First-principles data

## CsCl-type LaZn (space group Pm-3m)
BLYP results
atomic volume: 28.2 Å³/atom
experiment: volume 26.37 Å³/atom (diffraction)

## tetragonal Rb2CdF2I2 (space group I4/mmm), (001) plane strained biaxially by -1.5%
SevenNet-0+D3(BJ) (machine-learned potential) results
atomic volume: 28.0 Å³/atom

## monoclinic BeSnPAs (space group Cc)
GGA-PBEsol results
B0: 72 GPa

## SrLaFe2O6 (space group Fm-3m)
r2SCAN meta-GGA results
density of states within about 0.4 eV of the Fermi energy: 0.235 states/eV per atom
spin polarization around the Fermi energy: -17.55 %
highest Γ-point phonon frequency of the simulation cell: 586.9 cm⁻¹
max. atomic spin moment ms: 3.471 Bohr magnetons

## monoclinic SnSi4O9 (space group C2)
GGA-PBEsol results
B0: 125 GPa

## CaMgS2 (space group P4/mmm)
HSE06 hybrid DFT results
calculated band-gap energy: 3.15 eV

## monoclinic Ba2CuAg3O4 (space group C2/m)
r2SCAN meta-GGA results
hole effective mass (harmonic mean over directions): 0.853 m_e
highest Γ-point phonon frequency of the simulation cell: 600.5 cm⁻¹
enthalpy of mixing ΔH_mix from the I41/amd end members BaCu2O2 and BaAg2O2: -3.588 meV atom⁻¹

## Sc3Pd2Ag (space group P4/mmm)
HSE06 hybrid DFT results
ΔEf: -0.80 eV atom⁻¹

## tetragonal SiSe2 (space group I-42d), P = 1.5 GPa
GGA-PBEsol results
calculated band-gap energy: 1.94 eV
experiment: SiSe2 (phase not stated) at ambient pressure: band gap 2.4 eV

## TiWInC (space group P-6m2)
BLYP results
calculated band-gap energy: 0.00 eV

## cubic HgZn3Se4 (space group P-43m), same cell size and shape as HgZn3S4
HSE06 hybrid DFT results
remark: without LO-TO splitting
top zone-centre optical mode: 269 cm⁻¹

## cinnabar HgTe
GGA-PBEsol results
stiffness matrix element C33: 56.26 GPa
stiffness matrix element C44: 18.09 GPa
isotropic Poisson ratio (VRH): 0.298
vL (polycrystal): 2.377 km/s
aggregate shear-wave velocity VS: 1.274 km/s
Debye temperature from elastic constants: 136.4 K
experiment: HgTe (F-43m): Poisson's ratio 0.35 (290 K, Hill average from single-crystal stiffnesses), longitudinal speed of sound 2.76 km/s (298 K), Debye temperature 147 K